{"compound": "Sr2RhNiSi2", "space_group": "P-4m2, #115", "method": "DFT (PBEsol)", "mean atomic volume [A^3/atom]": 22.6}
{"compound": "rock-salt LaN", "system": "3 GPa", "method": "MACE-MPA-0 (machine-learned potential)", "mean atomic volume [A^3/atom]": 18.2, "experiment": "LaN (Fm-3m) at ambient pressure: volume = 18.62 Å³/atom (diffraction)"}
{"compound": "C2H4Sb4", "space_group": "Cc", "system": "at 1.5 GPa", "method": "DFT (LDA)", "mean atomic volume [A^3/atom]": 15.9}
{"compound": "V3Pd2Pt", "space_group": "P4/mmm", "system": "+0.8% uniaxial strain along [110]", "method": "hybrid DFT (HSE06)", "mean atomic volume [A^3/atom]": 13.8}
{"compound": "La3NOS2", "space_group": "C2/m, #12", "method": "DFT (PBEsol)", "mean atomic volume [A^3/atom]": 22.2}
{"compound": "Zr2NiGeSi", "space_group": "C2/m", "system": "-2.4% biaxial strain in the (001) plane", "method": "SevenNet-l3i5 (machine-learned potential)", "mean atomic volume [A^3/atom]": 16.2}
{"compound": "face-centered cubic Au", "system": "uniaxial strain ε = -2.4% along [110]", "method": "DFT (LDA)", "mean atomic volume [A^3/atom]": 16.8, "experiment": "unstrained Au (Fm-3m): volume = 16.88 Å³/atom (293 K, diffraction)"}
{"compound": "CdClI", "space_group": "P21/m, #11", "system": "uniaxial strain ε = +2.4% along [001]", "method": "HSE06+D3", "mean atomic volume [A^3/atom]": 32.9}